Fr2Mn2BrCl5 (space group Amm2), +2.4% uniaxial strain along [100]
functional: PBEsol+SOC
remark: not the ground state
maximum local spin moment: 4.430 μB
maximum magnitude of the site-projected orbital moment: 0.003 μB

Fr$_{2}$MnI$_{2}$Cl$_{4}$ (space group I4/mmm), +0.5% equibiaxial strain in (001)
functional: r2SCAN meta-GGA
maximum local spin moment: 3.231 μB
strain energy E$_{s}$: 0.395 meV/atom
average of the two in-plane principal stresses (tension taken as positive): 0.179 GPa

Ba$_{2}$SrMn$_{2}$O$_{8}$ (space group R$\bar{3}$m)
functional: HSE06 hybrid DFT
maximum local spin moment: 1.621 μB

K$_{2}$V$_{2}$Br$_{5}$Cl (space group Amm2), at the lattice parameters of Rb$_{2}$V$_{2}$Br$_{5}$Cl
functional: HSE06 hybrid DFT
maximum local spin moment: 2.641 μB

Gd$_{6}$TeO$_{12}$ (space group R$\bar{3}$)
functional: HISS
maximum local spin moment: 6.912 μB

hexagonal InFeO3 (space group P63/mmc), at 9 GPa
functional: HSE06 hybrid DFT
remark: not the ground state
maximum local spin moment: 4.095 μB

Li2MnSnSe4 (space group I-4), +3% biaxial strain in the (001) plane
functional: BLYP
maximum local spin moment: 4.206 μB

Pt$_{7}$Ni (space group Fm$\bar{3}$m)
functional: r2SCAN+SOC
maximum local spin moment: 1.051 μB
maximum magnitude of the site-projected orbital moment: 0.063 μB

SrTiF$_{5}$ (space group C2/c), 6 GPa
functional: PBEsol+SOC
maximum local spin moment: 0.875 μB
maximum magnitude of the site-projected orbital moment: 0.035 μB

Cu$_{3}$NCl$_{2}$I (space group Pm)
functional: HSE06 hybrid DFT
maximum local spin moment: 0.548 μB

ZnMn$_{3}$Te$_{4}$ (space group R3m)
functional: r2SCAN+rVV10
remark: not the ground state
maximum local spin moment: 4.472 μB

RbMoF$_{6}$ (space group R$\bar{3}$)
functional: HSE03
maximum local spin moment: 0.613 μB

NaFeO$_{3}$ (space group R$\bar{3}$)
functional: r2SCAN meta-GGA
maximum local spin moment: 2.407 μB

Li$_{3}$RhO$_{4}$ (space group Cmmm)
functional: r2SCAN+D3(BJ)
maximum local spin moment: 0.922 μB

Ba$_{2}$FeLi (space group R3m)
functional: SCAN+rVV10
maximum local spin moment: 2.623 μB

ZrVO4 (space group Pc)
functional: TASK
maximum local spin moment: 1.116 μB

CsVI$_{6}$ (space group C2/m)
functional: N12-SX
maximum local spin moment: 1.513 μB

VSe2 (space group Pbca), on the lattice of HfSe2
functional: HSE06 hybrid DFT
maximum local spin moment: 1.997 μB

MnPtBr$_{6}$ (space group R$\bar{3}$)
functional: DFT-LDA
maximum local spin moment: 4.122 μB

Ba2 La1 O6 Ru1 (space group R-3)
functional: TASK
remark: not the ground state
maximum local spin moment: 2.175 μB
experiment: Ba2 La1 O6 Ru1 (P-1): ordered moment = 1.96 μB (powder, for Ru, neutron diffraction)

LuFeO$_{3}$ (space group R$\bar{3}$c)
functional: LAK
maximum local spin moment: 4.199 μB
experiment: LuFeO3 (P63cm): ordered moment = 2.84 μB (for Fe, at 6 K, by neutron diffraction, on a bulk sol-gel sample)

Ba$_{2}$Au$_{2}$CoO$_{2}$Se$_{2}$ (space group I4/mmm)
functional: HSE06 hybrid DFT
remark: doubtful: it relaxed to a cell whose proportions differ from the given one's by over 8%
maximum local spin moment: 2.663 μB

FeC$_{2}$N$_{2}$Se$_{2}$ (space group C2/m)
functional: HSE06 hybrid DFT
remark: not the ground state
maximum local spin moment: 3.452 μB

VGaF$_{6}$ (space group R$\bar{3}$), +1.5% equibiaxial strain in (0001)
functional: r2SCAN meta-GGA
maximum local spin moment: 1.656 μB
strain energy E$_{s}$: 0.702 meV/atom
average of the two in-plane principal stresses (tension taken as positive): 0.609 GPa

InNiF$_{6}$ (space group R$\bar{3}$), [0001] axis strained uniaxially by +3%
functional: HSE06 hybrid DFT
remark: doubtful: the run may have ended in a false, metastable or unconverged electronic or spin state
maximum local spin moment: 0.916 μB

K2NiF4-type Sr$_{2}$MnO$_{4}$, -1.2% equibiaxial strain in (100)
functional: HSE06 hybrid DFT
remark: not the ground state
maximum local spin moment: 2.633 μB
strain energy E$_{s}$: 3.544 meV/atom
average of the two in-plane principal stresses (tension taken as positive): -3.810 GPa
experiment: unstrained Sr2MnO4 (K2NiF4 type, I4/mmm): ordered moment = 2.42 μB (for Mn, along c, neutron diffraction)

rhombohedral BiFeO$_{3}$ (space group R3c)
functional: PBEsol+U
maximum local spin moment: 4.268 μB
experiment: ordered moment = 4.11 μB (rhombohedrally distorted perovskite, single crystal, for Fe)

ilmenite-type MnNiO$_{3}$ (space group R$\bar{3}$), -2% equibiaxial strain in (0001)
functional: ωB97X
maximum local spin moment: 2.816 μB
experiment: unstrained MnNiO3 (R-3): ordered moment = 2.2 μB (for Mn, neutron diffraction)

rhombohedral CrLaO3
functional: mBEEF
remark: not the ground state
maximum local spin moment: 2.829 μB
experiment: CrLaO3 (Pnma): ordered moment = 2.45 μB (for Cr, 4.2 K)

CaVZnF$_{6}$ (space group P312), +3.6% equibiaxial strain in (0001)
functional: PBEsol+SOC
maximum local spin moment: 2.651 μB
maximum magnitude of the site-projected orbital moment: 0.046 μB

FeInF$_{6}$ (space group R$\bar{3}$)
functional: r2SCANh
remark: not the ground state
maximum local spin moment: 4.260 μB

RuBr3 (space group C2/m)
functional: r2SCAN+SOC
maximum local spin moment: 0.790 μB
maximum magnitude of the site-projected orbital moment: 0.176 μB
experiment: RuBr3 (BiI3-type honeycomb, R-3): ordered moment = 0.74 μB (for Ru, 3 K, neutron powder diffraction)